Computed values

PBEsol gives the point defect Sc_{Zr} (site 4 of 4) in trigonal Zr5Te6 (space group P-3m1, No. 164) (1/15 substitution) a DOS near E_F (about ±0.4 eV) of 0.596 states/eV per atom.
LDA gives Cr substituting for Zn in Ti2ZnN (space group P63/mmc) (1 in 8) a DOS near E_F (about ±0.4 eV) of 0.635 states/eV per atom, a spin polarization near the Fermi level of 3.79 %, a net spin magnetisation per cell of 2.78 Bohr magnetons and a largest atomic spin magnetic moment of 2.724 Bohr magnetons.
LDA predicts that tetragonal YRS (space group I4/mmm, No. 139) has a DOS near E_F (about ±0.4 eV) of 0.348 states/eV per atom.
PBEsol predicts that the point defect Y_{i}^{×} in rhombohedral LaYPS (space group R3m, No. 160) (calculated in a cell of 52 atoms) has a DOS near E_F (about ±0.4 eV) of 0.386 states/eV per atom.
optB88-vdW predicts that a neutral Ta-on-Ge antisite in Ta4AlGe (space group I422) (24-atom cell) has a DOS near E_F (about ±0.4 eV) of 0.716 states/eV per atom.
r2SCAN predicts that the point defect Cd_{Mn} in cubic TiMoMn4 (space group F-43m, No. 216) (1/16 substitution) has a DOS near E_F (about ±0.4 eV) of 1.266 states/eV per atom.
r2SCAN gives Ag6SnSb (space group P4/mmm) a DOS near E_F (about ±0.4 eV) of 0.265 states/eV per atom.
PBEsol predicts that the point defect Au_{Pd} (8-fold site) in tetragonal Sr3LaPd4 (space group P4/mmm, No. 123) (1/16 substitution) has a DOS near E_F (about ±0.4 eV) of 0.396 states/eV per atom.
r2SCAN gives NiBi2 (space group Pa-3) a DOS near E_F (about ±0.4 eV) of 0.514 states/eV per atom.
MGGAC gives orthorhombic HfZr2Au2NiAl3 (space group Amm2, No. 38) a DOS near E_F (about ±0.4 eV) of 0.426 states/eV per atom.
r2SCAN+D3(BJ) gives the point defect v_{Sc}^{×} (3-fold site) in trigonal Sc3C2 (space group P-3m1, No. 164) (calculated in a cell of 35 atoms) a DOS near E_F (about ±0.4 eV) of 0.420 states/eV per atom.
rev-vdW-DF2 gives the point defect Al_{B} in trigonal hafnium diboride (space group P-3m1, No. 164) (1/36 substitution) a DOS near E_F (about ±0.4 eV) of 0.098 states/eV per atom.
r2SCAN predicts that the point defect v_{P}^{×} in hexagonal Ti4C2SbP (space group P-6m2, No. 187) (calculated in a cell of 32 atoms) has a DOS near E_F (about ±0.4 eV) of 0.518 states/eV per atom.
HSE06+D3(BJ) predicts that the point defect Cl_{S} (site 2 of 4) in hexagonal TaNbW2S8 (space group P-6m2, No. 187) (1/24 substitution) has a DOS near E_F (about ±0.4 eV) of 0.344 states/eV per atom.
SOGGA predicts that monoclinic Ba3Ga4Si2 (space group C2/m, No. 12) has a DOS near E_F (about ±0.4 eV) of 0.509 states/eV per atom.
HSE06 predicts that manganese aluminum boride MAB phase (space group Cmmm, No. 65) has a DOS near E_F (about ±0.4 eV) of 0.124 states/eV per atom, a spin polarization near the Fermi level of 68.81 % and a largest atomic spin magnetic moment of 0.621 Bohr magnetons. In the lab, Mn2AlB2 (Cmmm) shows an ordered moment of 0.71 μB (for Mn, at 1.6 K, by neutron diffraction).
OFR2 predicts that monoclinic Y6PAs5 (space group C2/m, No. 12) has a DOS near E_F (about ±0.4 eV) of 0.094 states/eV per atom.
vdW-DF2 predicts that cubic Pd3In7 (space group Im-3m, No. 229) has a DOS near E_F (about ±0.4 eV) of 0.339 states/eV per atom.
r2SCAN gives the point defect Y_{Sr} (9-fold site) in tetragonal Sr2CuFeO3S (space group P4/nmm, No. 129) (Y doping level: 12.5%) a DOS near E_F (about ±0.4 eV) of 0.181 states/eV per atom, a spin polarization near the Fermi level of -74.87 %, a net spin magnetisation per cell of 18.52 Bohr magnetons and a largest atomic spin magnetic moment of 3.861 Bohr magnetons.
LDA predicts that the point defect Tl_{Ga} in trigonal BaCaZn2Ga2 (space group P-3m1, No. 164) (1/8 substitution) has a DOS near E_F (about ±0.4 eV) of 0.516 states/eV per atom.
rev-vdW-DF2 gives a neutral Ga-on-B antisite in GaBSb2 (space group R3m) (28-atom cell) a DOS near E_F (about ±0.4 eV) of 0.089 states/eV per atom.
r2SCAN gives the point defect As_{N} in ε-tricobalt nitride (As doping level: 16.7%) a DOS near E_F (about ±0.4 eV) of 0.866 states/eV per atom, a spin polarization near the Fermi level of -48.48 %, a net spin magnetisation per cell of 23.66 Bohr magnetons and a largest atomic spin magnetic moment of 1.412 Bohr magnetons.
r2SCAN predicts that the point defect Co_{Fe} (site 3 of 5) in triclinic Fe10O11 (space group P-1, No. 2) (1/20 substitution) (remark: not the ground state) has a DOS near E_F (about ±0.4 eV) of 0.321 states/eV per atom, a spin polarization near the Fermi level of -99.94 %, a net spin magnetisation per cell of 83 Bohr magnetons and a largest atomic spin magnetic moment of 3.797 Bohr magnetons.
r2SCAN predicts that a neutral Cr vacancy in TiCrAl6 (space group P4/mmm) (32-atom cell) has a DOS near E_F (about ±0.4 eV) of 0.333 states/eV per atom, a spin polarization near the Fermi level of -20.59 %, a net spin magnetisation per cell of 4.973 Bohr magnetons and a largest atomic spin magnetic moment of 2.706 Bohr magnetons.